DFT results

BaHg2O2Cl2 (space group P4/mbm) was studied in r2SCAN, where its atomic volume equals 22.0 Å^3/atom. Ca6RhSb2 (space group P-62m) was studied in r2SCAN+rVV10, where its atomic volume equals 29.1 Å^3/atom. Hf4CoNiAs2 (space group Pm) was studied in r2SCAN, where its atomic volume equals 17.1 Å^3/atom. Within r2SCAN, Pd5AuBi2 (space group Pmma) is found to have an atomic volume of 17.8 Å^3/atom. C14H17N5OS2Zn (space group P-1) was studied in r2SCAN+rVV10, where its atomic volume equals 10.3 Å^3/atom. Within r2SCAN+U+rVV10, Pb2Cu10O4(SeO3)4Cl7 (space group Cm) is found to have an atomic volume of 17.2 Å^3/atom. Experiment gives Pb2Cu10O4(SeO3)4Cl7 (C2/m) a volume of 17.64 Å³/atom (293 K, diffraction). PbS (space group P63/mmc) was studied in r2SCAN+rVV10, where its atomic volume equals 31.9 Å^3/atom. When PbS (Fm-3m) is measured, the volume is 25.91 Å³/atom (150 K, diffraction). ZrZnAl4 (space group Cmmm) was studied in r2SCAN, where its atomic volume equals 16.7 Å^3/atom. YAlB4 (space group Pbam) was studied in r2SCAN, where its atomic volume equals 10.2 Å^3/atom. NaBaUCl6 (space group P-31c) was studied in r2SCAN+U, where its atomic volume equals 32.7 Å^3/atom. YMnGa (space group Pnma) was studied in r2SCAN, where its atomic volume equals 20.5 Å^3/atom. YMgAl (space group P-62m) was studied in r2SCAN, where its atomic volume equals 23.7 Å^3/atom. Within r2SCAN, RbAlSi (space group P4/nmm) is found to have an atomic volume of 27.1 Å^3/atom. Within r2SCAN, VAlGe (space group Fdd2) is found to have an atomic volume of 14.5 Å^3/atom. Within r2SCAN+rVV10, C4H12CuN10O2 (space group P21/c) is found to have an atomic volume of 8.8 Å^3/atom. In the lab, it shows a volume of 9.33 Å³/atom (294 K, diffraction). SmTl (space group Pm-3m) was studied in r2SCAN, where its atomic volume equals 28.2 Å^3/atom. When it is measured, the volume is 28.09 Å³/atom (diffraction). Ti2Pd3Cu (space group P4mm) was studied in r2SCAN, where its atomic volume equals 14.7 Å^3/atom. Within r2SCAN, Hf2MnSi2 (space group C2/m) is found to have an atomic volume of 16.1 Å^3/atom. Within r2SCAN, CsTl(NO3)2 (space group C2/c) is found to have an atomic volume of 19.8 Å^3/atom. Within r2SCAN, Mg2NiRuAs2 (space group Ibam) is found to have an atomic volume of 16.2 Å^3/atom. ZrRuAl5 (space group P4/mmm) was studied in r2SCAN, where its atomic volume equals 16.9 Å^3/atom. Within r2SCAN, Sr7H12At2 (space group P-6) is found to have an atomic volume of 18.1 Å^3/atom. Ti2MoRu (space group P4/mmm) was studied in r2SCAN, where its atomic volume equals 15.0 Å^3/atom. TiCo4Zn (space group F-43m) was studied in r2SCAN, where its atomic volume equals 12.2 Å^3/atom. CsHgPu2Cl8 (space group P2/m) was studied in r2SCAN+rVV10, where its atomic volume equals 33.9 Å^3/atom. D022 TaNi3 (space group I4/mmm) was studied in r2SCAN, where its atomic volume equals 12.0 Å^3/atom. Measurements on it find a volume of 12.26 Å³/atom (diffraction). Tl2Mn2AsS6 (space group C2/m) was studied in r2SCAN, where its atomic volume equals 22.3 Å^3/atom. Within r2SCAN, CaAl2O(BO3)2 (space group R-3c) is found to have an atomic volume of 13.1 Å^3/atom. CaGe3Cl8 (space group Cm) was studied in r2SCAN+rVV10, where its atomic volume equals 29.6 Å^3/atom. Within r2SCAN, ZrPt9Sn2 (space group P4/mmm) is found to have an atomic volume of 16.3 Å^3/atom. Within r2SCAN, La3RuGa3Ge2 (space group P-62m) is found to have an atomic volume of 22.4 Å^3/atom. Within r2SCAN+U+rVV10, PbMgMnBr6 (space group P-31c) is found to have an atomic volume of 29.5 Å^3/atom.